Calculated properties

lanthanum yttrium oxide LaYO3 [R-3, rhombohedral], (10-14) slab by r2SCAN → surface energy 1.09 J m-2
Fe8CoRuRh6 intermetallic [Pm-3m, cubic] by r2SCAN → net magnetization 2.25 μB per atom
Hf3Zn2 intermetallic [I4/mmm, tetragonal] by r2SCAN → computed bandgap 0.00 eV
Ti4CrGa3 [I4/mcm], u: 5.8, j: 0.76, double counting: fixed, bands: pbesol, kelvin: 600 by PBEsol+DMFT at 600 K with U = 5.8 eV, J = 0.76 eV and a fixed double counting → percentage of magnetic-ion-derived states at the poorer edge of the DMFT gap Eg, reported as 0 if Eg is zero or set by a wide band 0.00 %
CuCoVTiCa [Cmcm, orthorhombic] by r2SCAN → computed bandgap 0.00 eV
GaScTe2Se [P63/mmc, hexagonal] by r²SCAN+rVV10 → calculated density 5.19 g/cm³, energy relative to the most stable decomposition products 265 meV/atom, E_coh per atom 3.82 eV atom⁻¹, N(EF) 0.03 per eV per atom
CoNi4GeO8 [F-43m, cubic] by HSE06 → mean atomic volume 9.9 Å3/atom
TaVRu2 [I4/mmm] by PBEsol → net magnetization 0.00 μB per atom
lanthanum molybdenum nitride LaMoN3 [Pnma, orthorhombic], spin polarisation off by r2SCAN → computed bandgap 1.03 eV
barium vanadium oxide BaV8O20 [P2, monoclinic] by r²SCAN+U → mean atomic volume 15.7 Å3/atom
francium indium telluride Fr5InTe4 [P-42m, tetragonal] by r²SCAN+rVV10 → modulus of elasticity in shear 3 GPa, E 9 GPa
Ba4IrO8 [C2/m, monoclinic] by r2SCAN → spin-spiral stabilization energy relative to the most stable collinear configuration 1.2 meV per magnetic atom, spin-spiral rotation angle per unit length 225 ° per nm, spin-spiral period length 2π/q 16 angstrom, angle away from parallel or antiparallel alignment for the spiral's nearest rotating spins 68 degrees
WO2 [Pbcn] by r²SCAN+U → mean atomic volume 11.7 Å3/atom; vs expt.: WO2 (P21/c): volume 11.09 Å³/atom (diffraction)
Na3Os2Sb5 [P1] by r2SCAN → calculated density 7.17 g/cm³, energy relative to the most stable decomposition products 285 meV/atom, E_coh per atom 3.23 eV atom⁻¹, N(EF) 0.37 per eV per atom
La3Sn intermetallic [Cmcm, orthorhombic] by the RPA on formation and cohesion (on r²SCAN's orbitals) (remark: from white Sn) → energy of formation from the elements within the RPA -0.49 eV atom⁻¹
BiInO3 [P21/c] by r²SCAN+rVV10 → mean atomic volume 14.4 Å3/atom; vs expt.: BiInO3 (Pna21): volume 13.99 Å³/atom (diffraction)